Calculated properties

MACE-MPA-0 (machine-learned potential) gives Cs₂TlInBr₄ [P2/m] a V/N of 43.7 Å^3/atom.
mBEEF gives La₂CuAl [Pmm2] a V/N of 24.6 Å^3/atom.
DFT-PBEsol gives Cd2Hg2SeS2Te [Pm] (+1% uniaxial strain along [010]) a V/N of 28.1 Å^3/atom.
PET-OMAD-S (machine-learned potential) gives ordered Hg₀.₂Zn₀.₈Se₀.₂Te₀.₈ [Cm] (biaxial ε_∥ = +1.5%, (001) plane) a V/N of 28.3 Å^3/atom.
rVV10 predicts that ZrSeTe [C2/m] (+0.8% strain applied along the [100] axis) has a V/N of 29.1 Å^3/atom.
BEEF-vdW gives BaSrTlTaO₆ [F-43m] a V/N of 15.3 Å^3/atom.
DFT-r2SCAN gives Nb4Cr [I4/m] a V/N of 16.7 Å^3/atom.
DFT-HSE06 gives CoNi₂MgC [P4/mmm] (remark: doubtful: the cells may be in different spin or electronic states, so their differences needn't come from the stated change) a V/N of 10.6 Å^3/atom.
DFT-HSE06 gives PtZn2Ge [P63/mmc] a V/N of 16.0 Å^3/atom.
Stillinger-Weber (force field) predicts that Cd₆ZnSe₇ [R3m] has a V/N of 26.9 Å^3/atom.
As measured, Sr3SiO (Pnma) has a volume of 25.54 Å³/atom (diffraction). AM05 predicts that Sr3SiO [Imma] has a V/N of 25.2 Å^3/atom.
DFT (LDA) predicts that YNiAuZn [R3m] has a V/N of 17.2 Å^3/atom.
DFT-PBEsol gives ordered Mg₀.₅Zn₀.₅O [C2/m] (-2% strain applied along the [010] axis) a V/N of 9.4 Å^3/atom.
r2SCAN+D3(BJ)+SOC gives RbTaSBr₄ [C2] a V/N of 30.9 Å^3/atom.
r2SCAN+rVV10 predicts that MgAu₂Sn [Fm-3m] has a V/N of 19.1 Å^3/atom.
r2SCAN+D3(BJ) gives SbScSe₂Te [Cm] a V/N of 27.9 Å^3/atom.